First-principles data

In the lab, unstrained AlAgSe2 (I-42d) shows a band gap of 2.55 eV. Calculations on chalcopyrite AlAgSe2 (I-42d) (uniaxial strain ∥ [001]: -1%) with r2SCAN meta-GGA yield a computed band gap of 1.79 eV.
Calculations on HfZrCo2Pt2Zn2 (P-4m2) (on the lattice of HfZrCo2Ni2Zn2) with HISS yield a computed band gap of 0.00 eV.
Calculations on HMnOCl (Cmc2_1) with PBEsol+DMFT yield a computed band gap of 4.82 eV.
Calculations on HfTiGe2O8 (Imm2) (+1.5% biaxial strain in the (001) plane) with HSE06 hybrid DFT yield a computed band gap of 3.45 eV.
Calculations on SnU (I4_1/amd) with r2SCAN meta-GGA (remark: doubtful: the cell isn't fully relaxed) yield a computed band gap of 0.00 eV.
With HISS, we obtain for Sn2Cu4La (I4/mcm) (at the lattice parameters of SrCu4Sn2) a computed band gap of 0.00 eV.
Calculations on Al4NP2As (Pm) (at the lattice parameters of Ga4NP2As) with HSE06 hybrid DFT yield a computed band gap of 0.44 eV.
With GW (G₀W₀@r²SCAN), we obtain for Na6Si2O7 (P2/c) ((001) biaxial strain, ε = +2%) a computed band gap of 6.08 eV.
Calculations on CsGeSbI6 (P312) with r²SCAN+D3(BJ) yield a computed band gap of 2.64 eV.
With r2SCAN meta-GGA, we obtain for Zr2Pt2GaBi (I-42d) (+2% biaxial strain in the (110) plane) a computed band gap of 0.86 eV.
With GW (G₀W₀@PBE), we obtain for ScGaAl2O6 (P-3m1) (-3% uniaxial strain along [0001]) a computed band gap of 5.43 eV.
In the lab, InCu3BaS4 (Ama2) shows a band gap of 2.02 eV (UV-vis diffuse reflectance). With r²SCANh, we obtain for InCu3BaS4 (Ama2) a computed band gap of 1.91 eV.
Calculations on Mg5Se4Te (I4/m) with sX-LDA yield a computed band gap of 1.74 eV.
Calculations on Ag5FCl4 (I4/mmm) ((001) plane strained biaxially by +2.4%, remaining dimensions unchanged) with DFT (PBEsol) yield a computed band gap of 0.28 eV.
Calculations on GaHgSSe (P6_3mc) (at the lattice parameters of InGaSSe) with vdW-DF-cx yield a computed band gap of 0.00 eV.
In experiments on MgSiN2 (Pna21), the band gap is 5.6 eV (X-ray emission and absorption). With DD-r²SCANH, we obtain for MgSiN2 (Cm) a computed band gap of 4.64 eV.
With DFT (PBEsol), we obtain for RuHf3Sr4O12 (P4/mmm) a computed band gap of 0.00 eV.
With LDA+SOC, we obtain for Ni9Co2Mn (P4/mmm) a computed band gap of 0.00 eV.
With HSE12, we obtain for AuCsTeSe2 (C2/c) a computed band gap of 2.32 eV.
Calculations on GaAlN2 (P2_1/m) with v2-sregTM yield a computed band gap of 0.00 eV.
In experiments on N2 (Pa-3), the optical gap is 8.5 eV (film, 6 K, VUV absorption). Calculations on N (P6_3/mmc) with evGW@r²SCAN yield a computed band gap of 15.07 eV.
Calculations on Rh3IrMo8Nb4 (Cm) ((001) biaxial strain, ε = -1.5%) with r²SCAN+SOC yield a computed band gap of 0.00 eV.
Calculations on Zr3TiS8 (R-3m) (at 2 GPa) with HSE06+D3 yield a computed band gap of 1.05 eV.
In the lab, unstrained GaAgP2Se6 (α, orthorhombic, Pbca) shows a band gap of 2.6 eV. Calculations on GaAgP2Se6 (P-31c) ((0001) biaxial strain, ε = +0.5%) with HSE06+D3 yield a computed band gap of 1.45 eV.